First-principles data

KCuTe (P6₃/mmc) by PBEsol0 -> computed minimum direct band gap 2.069 eV
Ba2YSbO6 (Fm-3m), on the lattice of Ba2ScSbO6 by GW (G0W0@r²SCAN) -> computed minimum direct band gap 6.535 eV
PbHgSe2 (R3m) by B1WC -> computed minimum direct band gap 1.436 eV
In₂Ga₃AlSb₆ (Pmm2) by HSE06 -> computed minimum direct band gap 0.601 eV
tellurantimony (antimony tritelluride) by HSEsol -> computed minimum direct band gap 0.381 eV
Li3MoO3F3 (R3) by DD-r²SCANH -> computed minimum direct band gap 7.690 eV
Ba₂Lu₂O₅ (P4/mmm), at p = 8 GPa by DSH+SOC -> computed minimum direct band gap 4.778 eV
Ag₂S₃Mo₃O₁₆ (C2) by r2SCAN -> computed minimum direct band gap 2.296 eV
Ga₂Al₂Sb₃As (Pmm2) by r²SCAN+SOC -> computed minimum direct band gap 0.591 eV
CsRbK₂Cl₄ (P2/m) by DSH -> computed minimum direct band gap 8.766 eV
barium zincate (BaZnO₂) (Cmcm) by HSE06 -> computed minimum direct band gap 3.846 eV
Pb₂H₂O₂ClBr (P3m1) by HSE06 -> computed minimum direct band gap 4.282 eV
NbIrPb (F-43m) by r2SCAN -> computed minimum direct band gap 1.449 eV
Rb₂Li₂MgZnSe₄ (C222) by GW (G0W0@r²SCAN) -> computed minimum direct band gap 4.042 eV
B2 strontia by r²SCAN0 -> computed minimum direct band gap 5.427 eV, E − E_rocksalt 384.8 meV atom⁻¹; vs measured: SrO (Fm-3m): smallest direct gap = 5.79 eV (at X, at an unstated temperature, by optical measurements, on a single crystal)
Ba₂WO₅ (Pnma), +3.6% axial strain in the [100] direction by HSE06 -> computed minimum direct band gap 4.373 eV; vs measured: unstrained Ba2WO5 (Pnma): band gap = 3.9 eV (powder, UV-vis diffuse reflectance)
KBr2 (C2/m), +1.5% biaxial strain in the (100) plane by PBEsol -> computed minimum direct band gap 2.201 eV
Ca₂SnGeSe₄ (P2/m), -2.25% (001) biaxial strain, out-of-plane dimension fixed by AK13 -> computed minimum direct band gap 1.822 eV
MgBeGe₂P₄ (I-4), +2% (110) biaxial strain, out-of-plane dimension fixed by HSE06 -> computed minimum direct band gap 1.973 eV, total energy per atom referenced to zero strain 9.416 meV atom⁻¹, average in-plane stress (σ_xx + σ_yy)/2 (tensile > 0) 3.685 GPa
HfSeH2 (Pmn21), +1% uniaxial strain along [100] by MVS -> computed minimum direct band gap 0.643 eV
InAl₂P₃ (P3m1), at p = 1 GPa by HSE06 -> computed minimum direct band gap 2.841 eV
In₃BP₄ (Amm2) by M08-SO -> computed minimum direct band gap 2.438 eV
α-Bi₂SeO₅ (Aem2), +4.5% (001) biaxial strain, out-of-plane dimension fixed by HSE06+D3(BJ) -> computed minimum direct band gap 4.356 eV
BaTaNbO6 (Cm), -0.75% uniaxial strain along [001] by r²SCAN+SOC -> computed minimum direct band gap 4.183 eV
LiZrRuP (F-43m) by MS2 -> computed minimum direct band gap 1.974 eV
BP (P-6m2), -2% uniaxial strain along [1-100] by HISS -> computed minimum direct band gap 1.427 eV; vs measured: BP (F-43m): smallest direct gap = 4.25 eV (film, photo- and electroreflectance)
RbYTe₂ (R3m) by optB88-vdW -> computed minimum direct band gap 1.918 eV
Sr₂Ca₂Bi₂S (I4/mmm), uniaxially strained by -4.5% along [001], zero transverse strain by GW (G0W0@HSE06) -> computed minimum direct band gap 1.327 eV
TlTeH (P-1) by PBE0-1/3+SOC -> computed minimum direct band gap 0.986 eV
Ga₂BN₂P (Imm2) by HSE06 -> computed minimum direct band gap 2.397 eV
potassium lanthanum fluoride (KLaF₄) (P4/mmm) by RS-DDH -> computed minimum direct band gap 11.77 eV
CdSnZn₂Te₄ (I-4) by GW (G0W0@PBEsol) -> computed minimum direct band gap 1.769 eV